DFT results

formula & space group & functional & average volume per atom [Å3/atom] & lab value \\
\hline
rhombohedral double perovskite Ba2BiSbO6 & - & r2SCAN meta-GGA & 15.7 & volume = 15.66 Å³/atom (diffraction) \\
PbZn3Se3Te & Pmm2, no. 25 & DFT-LDA & 26.5 & - \\